Calculated properties

Compound & Symmetry & System & Method & Result & experimental value \\
\hline
Cs2SnI6 (cesium hexaiodostannate) & Fm-3m, cubic & (111) surface plane, slab thickness = 6.7 Å & PBEsol & mean nearest-neighbor separation 3.093 Å; slab thickness between the outermost nuclei 3.318 Å; shortest interatomic distance d_min 2.871 Å & - \\
SiO2 & Pna21 & - & non-SCC DFTB (tight binding) & volume per atom 13.9 Å³/atom & SiO2 (P3221): volume 12.55 Å³/atom (diffraction) \\